TiMo3 (P4/nmm); LDA; V/N 15 Å3/atom
Pd2CuSn4 (R-3m), at 4 GPa; HSE06 (remark: without LO-TO splitting); ω_max(Γ) 231 cm⁻¹
FeB4 (Immm); PET-OMat-S (machine-learned potential); E_form -0.2 eV per atom
Al5Sb3Te3 (Pmm2); PBEsol; electron band mass 0.20 mₑ
AgCuMgSnTe4 (I-4), +1% uniaxial strain along [001]; LDA; energy relative to the unstrained structure 0.375 meV per atom; uniaxial stress σ (positive in tension) 0.310 GPa
BiPO4 (Cmcm); PET-OMAD-S (machine-learned potential); V/N 13 Å3/atom [experimental value: BiPO4 (P21/m): volume = 13.44 Å³/atom (diffraction)]
Co6MgP4 (P-6m2); vdW-DF3-opt2; V/N 11 Å3/atom [experimental value: volume = 11.62 Å³/atom (diffraction)]
Sc2InN3 (Immm), +1.6% biaxial strain in the (010) plane; LDA; calculated minimum direct energy gap 1.425 eV
Al2AgNaS4 (I-4), under biaxial strain of +2% in the (001) plane; HSE06 (remark: without LO-TO splitting); ω_max(Γ) 445 cm⁻¹
HgMgSe2 (Pmn21); LAK (remark: doubtful: it includes the strain energy of another functional's geometry); E_form -0.6 eV per atom
NiSrF6 (R-3m), pressure: 8 GPa; r²SCAN; calculated bandgap 2.1 eV
PtNiMo2Ti8 (I4/mmm), under biaxial strain of -0.75% in the (100) plane; PET-OMAD-S (machine-learned potential); V/N 15 Å3/atom
ZrLuY (P3m1); PBEsol; bulk resistivity at room temperature 91 μΩ·cm
GePtO4 (I41md); PBEsol; electron band mass 0.44 mₑ
KCdPO4 (I-4); MACE-MPA-0+D3(BJ) (machine-learned potential); bulk elastic modulus 46 GPa
Bi3Zn2Ca2Ba2As (Cm); r²SCAN; calculated bandgap 0.4 eV
Zn3Pb2SiP6 (C2); HSE06; E_form -0.1 eV per atom
TaAlPb2O6 (Pmm2); r²SCAN (remark: doubtful); electron band mass 0.44 mₑ
SnPbSSe (R-3m), under biaxial strain of -3% in the (0001) plane; r²SCAN; cell length a 4.113 Å; c-axis lattice parameter 42.82 Å; mass per unit volume 6.941 g/cm3; average nearest-neighbor distance 2.942 Å; minimum distance from Sn to its nearest neighbors 2.895 Å; d_max from Sn to its first coordination shell 2.971 Å
NaBC (P63/mmc), under biaxial strain of +3% in the (0001) plane; r²SCAN (remark: without LO-TO splitting); ω_max(Γ) 942 cm⁻¹
Sb3GaS4Te2 (Cm); PET-OMAD-S+D3(BJ) (machine-learned potential); Voigt-Reuss-Hill Poisson ratio ν_VRH 0.320
Cu3AgIr (Cm), under biaxial strain of +1.2% in the (001) plane; PBEsol; lowest ω_opt(Γ) (< 0 if imaginary) 52.78 cm⁻¹
Ba2InTaO6 (Fm-3m); DD-r2SCANH; calculated minimum direct energy gap 6.896 eV
Ga2MgSe2Te2 (C2), under biaxial strain of -1% in the (100) plane; PBEsol; static dielectric constant 11
MgZnCs2I2Br4 (I4/mmm); r²SCAN (remark: doubtful); directionally averaged hole effective mass (harmonic mean) 0.939 mₑ
YRbF4 (P4/mmm); PBEsol; E_form -3.7 eV per atom
CsKLi2ZrSe4 (P2), -2% uniaxial strain along [100]; r²SCAN; lowest ω_opt(Γ) (< 0 if imaginary) 26.30 cm⁻¹; one-third of the trace of the high-frequency dielectric tensor 3.805; long-wavelength refractive index n∞ averaged over polarisation directions 1.951
YPdAlSi2 (I-4m2); r2SCAN+rVV10; N(E) within ~0.2 eV of EF 0.294 states/eV per atom
ZnLiNaSe2 (Cm); AFQMC; crystal binding energy relative to isolated atoms 3.060 eV per atom
NbGa3 (I4/mmm); BEEF-vdW; N(E) within ~0.2 eV of EF 0.158 states/eV per atom; average band velocity magnitude at EF 3.380 10⁵ m/s; Drude plasma energy ħω_p averaged over directions 2.249 eV; basal-plane Drude plasma energy ħω_p 2.204 eV; bare c-axis plasma frequency ωp,c 2.336 eV; ρ0λ averaged over transport directions 46.03 10⁻¹⁶ Ω m²
TiHfN2 (I41/amd); r2SCAN+rVV10; N(E) within ~0.2 eV of EF 0.374 states/eV per atom
B2CTe (I-42d); HSE06 (remark: doubtful: it includes the strain energy of another functional's geometry); E_form 0.5 eV per atom